Crystal; Symmetry; System; Theory; Remark; Result; experiment
PtVO2; C2/m; -; r2SCAN+U; -; volume 11.4 Å^3/atom; -
MnP-type VS; -; -; GGA-PBEsol; -; bulk modulus 172 GPa; -
TiSbTe4; P-3; -; r2SCAN+rVV10; -; volume 31.3 Å^3/atom; -
CrTh2N3; Immm; j: 0.5, double counting: following, bands: r2scan, kelvin: 600; r2SCAN+DMFT at 600 K with J = 0.5 eV; -; magnetic-ion share of the DMFT DOS at the gap edge where that share is smaller (0 if gapless or if a wide band sets the gap) 0.00 %; -
La2CuTi2O8; Cmmm; -; HSE06; -; "highest magnetic moment on any atom 0.69 Bohr magnetons; saturation magnetization 0.00 T; lowest energy among non-FM spin configurations, referenced to FM -160 meV per magnetic atom"; -
tetragonal TlInSe2; I4/mcm; -; r2SCAN+rVV10; -; "shear modulus μ 16 GPa; E-modulus 42 GPa"; -
LiBe4N3; P3m1; -; r²SCAN; -; "density ρ 2.43 g/cc; formation energy ΔEcp relative to the most competing phases 38 meV per atom; cohesive energy (E_coh) 4.99 eV atom⁻¹"; -
LaYIn4; Pmma; -; the RPA on formation and cohesion (on r2SCAN's orbitals); from fcc In; formation energy E_f at the RPA level -0.55 eV atom⁻¹; -
DyMn8Si; Cmcm; -; r²SCAN; -; formation energy from the elements -0.17 eV atom⁻¹; -
sinoite (Si2ON2); -; -; r²SCAN; -; "density ρ 2.80 g/cc; formation energy ΔEcp relative to the most competing phases -26 meV per atom; cohesive energy (E_coh) 6.18 eV atom⁻¹"; density 2.81 g/cm³ (orthorhombic, theoretical (full) density)
TaFe2Rh; P4/mmm; -; r²SCAN; -; "density ρ 11.99 g/cc; formation energy ΔEcp relative to the most competing phases 24 meV per atom; cohesive energy (E_coh) 5.93 eV atom⁻¹; density of states at the Fermi level 0.44 per eV per atom"; -
SrCoMnN2; P1; -; r²SCAN; -; "highest magnetic moment on any atom 2.57 Bohr magnetons; saturation magnetization 0.29 T; abs((N_↑ − N_↓)/(N_↑ + N_↓)) at EF 40 %"; -
Zr2PON; Pbca; -; r2SCAN+rVV10; -; volume 14.4 Å^3/atom; -
HfVZn2; R3m; -; r²SCAN; -; formation energy from the elements -0.20 eV atom⁻¹; -
Fe3Sb2O4Br4; Cmce; -; r2SCAN+U+rVV10; -; volume 21.7 Å^3/atom; volume 21.85 Å³/atom (293 K, diffraction)
(321) Sc2NiCu surface; Pm-3m; nonmagnetic calculation; r²SCAN; -; surface formation energy 1.52 J m-2; -
KFeCrV2O8(OH); P21/m; -; r²SCAN; -; "shear modulus μ 35 GPa; E-modulus 89 GPa"; -
MnF4; I41md; transition: Curie; HSE06 fit to orders; -; "Curie temperature TC in the mean-field approximation (energy-mapping method, HSE06) 16 K; Curie-Weiss temperature from HSE06 energy mapping 16 K; width of the magnon spectrum from mapping HSE06 energies of magnetic orders onto a spin model 6 meV; spin-wave stiffness D from HSE06 energy mapping 4 meV Å²"; MnF4 (amorphous): Curie-Weiss temperature -10 K (90 to 295 K, magnetic susceptibility)
(102) As2TeSeS surface; P2_1/m; -; r2SCAN+rVV10; perhaps lowered by a distortion; surface formation energy 0.14 J m-2; -
Ir2O3; P21/c; -; r²SCAN; -; "density ρ 12.97 g/cc; formation energy ΔEcp relative to the most competing phases 75 meV per atom; cohesive energy (E_coh) 5.33 eV atom⁻¹; density of states at the Fermi level 0.54 per eV per atom"; -
Ti2Mn2GaC3; P63/mmc; -; r²SCAN; -; "shear modulus μ 136 GPa; E-modulus 332 GPa"; -
NiCoSe4; Pca2_1; -; r2SCAN+DMFT at 600 K with a fixed double counting, paramagnetic; -; "DMFT bandgap Eg in the PM phase 0.0 eV; largest single-axis instantaneous local moment from dynamical mean-field theory 1.49 Bohr magnetons; largest dynamically screened local magnetic moment along a single axis in the paramagnetic phase (DMFT) 0.70 Bohr magnetons"; -
Cs3Ba2Mg3I13; P6_3/m; -; HSE06; -; calculated bandgap energy 4.74 eV; -
BaFeInO4; P2_1; -; r2SCAN+U; -; net spin moment 0.00 μB/atom; -
Ru3Rh; I4/mmm; -; r²SCAN; -; net spin moment 0.00 μB/atom; -
CsLiMg3Co8Si16O40F8; C2/m; -; r2SCAN+U+rVV10; -; "shear modulus μ 29 GPa; E-modulus 74 GPa"; -
Ba3Cd2Sc2As2O5; I4/mmm; -; r²SCAN; -; formation energy from the elements -2.51 eV atom⁻¹; -
Mg3CdS4; P-43m; -; r²SCAN; -; "shear modulus μ 20 GPa; E-modulus 54 GPa"; -
Ti3Mn3SnGe2; P-62m; double counting: fixed, bands: r2scan, kelvin: 600; r2SCAN+DMFT at 600 K with a fixed double counting; -; magnetic-ion share of the DMFT DOS at the gap edge where that share is smaller (0 if gapless or if a wide band sets the gap) 0.00 %; -
MnFeCo2; Fm-3m; (331) surface; r²SCAN; -; surface formation energy 2.75 J m-2; -
ScTiMn3Fe; C2/m; -; r²SCAN; -; volume 14.7 Å^3/atom; -
BaOsO3; Pm-3m; no spin; r²SCAN; -; bulk modulus 202 GPa; -